## ScAlCO (space group R-3m)
RS-DDH results
computed smallest direct gap: 2.349 eV

## monoclinic C$_{2}$H$_{6}$Zn (space group P2$_{1}$/c)
HSE06+D3 results
lattice constant b: 6.826 Å
density: 1.768 g/cm³
mean distance to the nearest neighbour: 1.187 Å
β of the conventional cell: 119.4 °
shortest distance from Zn to its first shell of neighbours: 1.936 Å
longest distance from Zn to its first shell of neighbours: 1.936 Å
measured: b = 7.497 Å (single crystal, 150 K, single-crystal X-ray diffraction, on the paper's own axes)